First-principles data

AsK4PZn (space group R3m); HSE06@PBE; calculated band-gap energy: 1.39 eV
ordered PbS0.5Se0.5 (space group P4/mmm); rev-vdW-DF2; ρ: 7.807 g/cm^3; mean nearest-neighbour distance: 3.033 Å; cell parameter a: 4.292 Å; unit cell dimension c: 6.066 Å; minimum distance from Pb to any other atom: 3.033 Å
CaPbF4 (space group R-3m); PET-MAD-S 1.6 (machine-learned potential); C44: 33.91 GPa; isotropic Poisson ratio (VRH): 0.332; polycrystalline longitudinal sound velocity: 4.495 km s⁻¹; speed of sound (shear waves, polycrystal): 2.256 km s⁻¹; elastic-constant Debye temperature T_D: 302.4 K
lime (CaO); PBEsol+D4; atomic volume: 13.4 Å^3/atom; vs experiment: volume = 13.95 Å³/atom (298 K, diffraction)
Cs4S4Se (space group P-43m), (111) in-plane biaxial strain of +3%; HSE06@PBE; calculated band-gap energy: 1.98 eV
LuO3Sc (space group R3m); GGA-PBEsol (remark: without LO-TO splitting); highest-frequency Γ mode without LO–TO splitting: 624 1/cm
Ba2O6SnZr (space group Fm-3m), [001], [110] shear strain component = +3.6%; GGA-PBEsol (remark: doubtful); electron band mass: 0.46 m_e
ClOV, free-standing 2D crystal; PW91; calculated band-gap energy: 0.00 eV
O6SeW (space group Pmma); GGA-PBEsol; electronic density of states near the Fermi level (within about 0.4 eV): 0.381 states/eV per atom
PtSi4Zr (space group Amm2), under 12 GPa; GGA-PBEsol; cell parameter a: 4.052 Å; unit-cell parameter b: 3.469 Å; unit cell dimension c: 12.06 Å; ρ: 7.812 g/cm^3; mean nearest-neighbour distance: 2.568 Å; minimum distance from Zr to its nearest neighbors: 2.703 Å
ordered Sn0.125Ge0.25Si0.625 (space group P3m1), +1.6% biaxial strain in (0001), no Poisson relaxation; revTPSS; electronic density of states near the Fermi level (within about 0.2 eV): 0.120 states/eV per atom; total energy per atom referenced to zero strain: 0.532 meV atom⁻¹; mean in-plane stress σ_∥ (positive = tensile): 2.931 GPa
AsNbSe2Te2 (space group P-6m2); PBE+D3(BJ); cell parameter a: 3.489 Å; unit cell dimension c: 13.38 Å; ρ: 6.837 g/cm^3; mean nearest-neighbour distance: 2.725 Å
Al6NbTa2 (space group C222); MACE-MPA-0 (machine-learned potential); lowest optical phonon frequency at Γ (imaginary shown as negative): -65.81 1/cm
AsSe3Tl3 (space group R3m); r²SCAN; cell parameter a: 10.05 Å; unit cell dimension c: 7.213 Å; ρ: 7.298 g/cm^3; mean nearest-neighbour distance: 2.732 Å; vs experiment: a = 9.8, c = 7.08 Å, density = 7.83 g/cm³
AsCuH4 (space group Cmmm); rev-vdW-DF2; ρ: 4.398 g/cm^3; mean nearest-neighbour distance: 1.833 Å; cell parameter a: 6.029 Å; unit-cell parameter b: 6.062 Å; unit cell dimension c: 2.944 Å; mean bond length between the As site and its 2 nearest neighbours: 1.893 Å
Mo2N3W (space group P-3m1), +2% [0001] uniaxial strain; PET-OMat-S (machine-learned potential); atomic volume: 10.2 Å^3/atom